Simulation summary

compound & space group & case & theory & remark & result & observed \\
\hline
monoclinic Si$_{8}$C$_{3}$Ge$_{5}$ & Cm, #8 & - & MS2 & doubtful: it includes the strain energy of another functional's geometry & ΔH$_{f}$ 0.4 eV/atom & - \\
orthorhombic ScAlN$_{2}$ & Imma, #74 & - & DFT-PBEsol & - & ρ 4.221 g/cm³; average nearest-neighbour interatomic distance 2.109 Å; a 6.076 Å; b-axis lattice constant 8.553 Å; lattice parameter c 6.053 Å & - \\
orthorhombic ZrSi$_{3}$O$_{8}$ & Cmmm, #65 & on the lattice of GeSi3O8 & HSEsol & - & calculated lowest direct bandgap 4.970 eV & - \\
hexagonal AgCuAl$_{2}$ & P-6m2, #187 & -1.5% biaxial strain in the (0001) plane, other dimensions held & DFT-PBEsol & doubtful & total energy per atom referenced to zero strain 5.615 meV/atom & - \\
monoclinic Bi$_{2}$RuFeO$_{6}$ & C2/m, #12 & at 3 GPa & DFT (LDA) & - & density of states within about 0.2 eV of the Fermi energy 0.731 states/eV per atom; spin polarisation in the vicinity of the Fermi level -33.92 %; maximum local spin moment 3.086 μ_B & - \\
Cu3TeS3Cl & R3m & +0.5% biaxial strain in the (11-20) plane & DFT (LDA) & - & m$_{e}$* 0.34 m_0 & - \\
Li & Im-3m & - & DFT-PBE & - & bulk modulus B$_{0}$ 14 GPa & bulk modulus 12.13 GPa (cubic, 298 K) \\
orthorhombic TlInAsBr & Fmmm, #69 & -1% biaxial strain in the (100) plane & PET-OMat-S (machine-learned potential) & - & total energy per atom referenced to zero strain 0.670 meV/atom; average in-plane stress (σ$_{xx}$ + σ$_{yy}$)/2 (tensile > 0) -0.356 GPa & - \\
defect chalcopyrite HgAl$_{2}$Te$_{4}$ & - & at 1 GPa & DFT-PBEsol & - & harmonic mean of the directional hole effective masses 0.230 m_0 & - \\
orthorhombic Nb$_{2}$CuAl & Pmmm, #47 & +0.5% biaxial strain in the (001) plane & BLYP & - & density of states within about 0.2 eV of the Fermi energy 0.711 states/eV per atom & - \\
orthorhombic perovskite barium titanate & - & - & DFT-PBE & - & atomic volume 14 Å³/atom & volume 12.85 Å³/atom (diffraction) \\
Pb8S3Se5 & Pmmm & - & DFT (LDA) & doubtful: it includes the strain energy of another functional's geometry & relative energy E$_{rel}$ (reference: Pm ordering) 2.020 meV/atom & - \\
SnSiO4 & P21 & +3.6% shear strain between [100] and [010] & DFT-PBEsol & doubtful & harmonic mean of the directional hole effective masses 4.325 m_0 & - \\
monoclinic Pt$_{2}$SSe$_{3}$ & P2/m, #10 & - & vdW-DF-cx & - & atomic volume 21 Å³/atom & - \\
Ba2RuSnO6 & P4/mmm & - & hybrid DFT (HSE06) & - & maximum local spin moment 1.449 μ_B & - \\
trigonal InGa$_{2}$As$_{2}$Sb & P3m1, #156 & -2.4% uniaxial strain along [1-100] & PBE+D3(BJ) & - & atomic volume 27 Å³/atom & - \\
orthorhombic InAlN$_{2}$ & Pna2$_{1}$, #33 & -1% uniaxial strain along [010] & DFT (r2SCAN) & - & maximum first-shell bond length around nitrogen 1.902 Å; mean transverse normal strain 0.283 % & - \\
LaFe3B4O12 & R32 & -0.75% biaxial strain in the (0001) plane & PBEsol+U & not the ground state & maximum local spin moment 4.250 μ_B & - \\
hexagonal Ta$_{9}$Co$_{2}$S$_{6}$ & P-62m, #189 & -1.5% biaxial strain in the (0001) plane & DFT-PBE & - & density of states within about 0.4 eV of the Fermi energy 0.534 states/eV per atom; total energy per atom referenced to zero strain 5.119 meV/atom; average in-plane stress (σ$_{xx}$ + σ$_{yy}$)/2 (tensile > 0) -3.037 GPa & - \\
orthorhombic ZnScAlO$_{4}$ & Imma, #74 & - & DFT-PBEsol & - & elastic Debye temperature θ$_{D}$ 659.8 K & - \\
tetragonal PbSi$_{2}$N$_{4}$ & I-42d, #122 & - & DFT (LDA) & doubtful: it includes the strain energy of another functional's geometry & ΔH$_{f}$ -0.6 eV/atom & - \\
monoclinic Mn$_{2}$AlSb & P2$_{1}$, #4 & on the lattice of Mn2AlAs & DFT-PBE & - & average nearest-neighbour interatomic distance 2.426 Å; average Sb-site bond length (7 nearest neighbors) 2.545 Å & - \\
Hg$_{6}$Si$_{2}$O$_{7}$ & - & freestanding sheet, +1.2% uniaxial strain along a shortest lattice vector & DFT (LDA) & - & E$_{vac}$ − E$_{VBM}$ 5.0 eV & - \\
orthorhombic FePt$_{2}$Ni & Cmmm, #65 & - & DFT-PBE & - & calculated band gap 0.0 eV & - \\